Computed values

Formula & Symmetry & Case & Functional & Remark & Result & lab value \\
\hline
antifluorite Mg₂Sn & Fm-3m & - & DFT (r2SCAN) & - & rigidity modulus 36 GPa; Young's modulus 87 GPa & shear modulus = 34.2 GPa (Voigt average from measured stiffnesses) \\
triclinic GdAg₁₈Rh₅F₃₆ & P-1 & - & hybrid DFT (HSE06) & - & calculated band gap 2.79 eV & - \\
tetragonal Fe₂RhAu₂ & I4/mmm & - & DFT (r2SCAN) & - & average volume per atom 15.0 A^3/atom & - \\
hexagonal AgCuGa₂O₄ & P-6m2 & - & hybrid DFT (HSE06) & - & calculated lowest direct bandgap 3.08 eV; calculated E_gap with SO coupling 1.69 eV; theoretical density 6.76 g/cm³; energy relative to competing phases 43 meV/atom & - \\
monoclinic Na₁₂(CN₂)₅ & C2/m & - & r²SCAN+rVV10 & - & exfoliation energy 32.4 meV/Å²; exfoliation energy without dispersion correction 27.2 meV/Å² & - \\
hexagonal CsTh₂As₃ & P-6m2 & - & r²SCAN+rVV10 & - & enthalpy of formation -1.26 eV/atom & - \\
triclinic Ba₄CaLaFe₆O₁₆ & P1 & - & r²SCAN+U & - & theoretical density 5.67 g/cm³; energy relative to competing phases 67 meV/atom; density of states at the Fermi level 0.06 per eV per atom & - \\
tetragonal PaCoC & P4₂/mmc & - & DFT (r2SCAN) & - & average volume per atom 15.1 A^3/atom & - \\
hexagonal Sr₂IrO₄ & P-62m & - & DFT (r2SCAN) & the magnetic order is undecided & maximum local moment m_max 0.45 μ_B; μ0M 0.04 T; energy advantage of parallel spin alignment over the best alternative arrangement -1 meV per magnetic atom & Sr2IrO4 (I41/acd): saturation moment per atom = 0.02 μB (weak ferromagnetic net moment from canted spins); Sr2IrO4 (tetragonal layered perovskite, I41/acd): ordered moment = 0.36 μB (single crystal, for Ir, single-crystal neutron scattering) \\
CoNi2B3 & Cmcm & (111) surface & DFT (r2SCAN) & - & workfunction 5.27 eV & - \\
cubic CuGa₃Te₅ & P2₁3 & - & r²SCAN+rVV10 & - & average volume per atom 29.3 A^3/atom & - \\
B2 FeCo & - & - & OFR2 & - & average volume per atom 11.1 A^3/atom & volume = 11.66 Å³/atom (diffraction) \\
(10-10) hexagonal La₃ZnAlSeS₆ surface & P6₃ & - & r²SCAN+rVV10 & - & EA (semi-local DFT) 3.01 eV; depth of the valence band maximum below the vacuum level in semilocal DFT 5.17 eV & - \\
trigonal Ti₃H & P-3m1 & - & DFT (r2SCAN) & - & bulk modulus B 122 GPa & - \\
Sc3SbTe3 & P2/m & - & r²SCAN+rVV10 & - & average volume per atom 28.8 A^3/atom & - \\
Ge2Si & Pmma & (013) surface & DFT (r2SCAN) & - & surface energy 1.17 J m⁻² & - \\
(11-22) hexagonal Sr₃La₂Pb₃ surface & P6₃/mcm & - & DFT (r2SCAN) & - & workfunction 3.15 eV & - \\
rhombohedral Sc₂Fe₃Co & R-3m & - & DFT (r2SCAN) & - & net magnetic moment μ 1.13 μB per atom & - \\
tetragonal WPt & P4/mmm & - & DFT (PBEsol) & - & bulk modulus B 325 GPa & - \\
monoclinic Al₂SeS₂ & Cc & - & r²SCAN+rVV10 & - & net magnetic moment μ 0.00 μB per atom & - \\
orthorhombic CsSn₂Nb₃O₁₀ & Pmc2₁ & - & DFT (r2SCAN) & - & theoretical density 5.49 g/cm³; energy relative to competing phases 63 meV/atom; cohesion energy 5.87 eV/atom & - \\
trigonal Hg₃AlAsSF₄ & P3m1 & - & r²SCAN+rVV10 & - & theoretical density 7.19 g/cm³; energy relative to competing phases 52 meV/atom; cohesion energy 3.43 eV/atom & - \\
(111) cubic LiRuAl₂ surface & Fm-3m & - & DFT (r2SCAN) & - & workfunction 3.46 eV & - \\
(110) cubic CaAl₃ surface & Pm-3m & - & DFT (r2SCAN) & - & workfunction 3.94 eV & - \\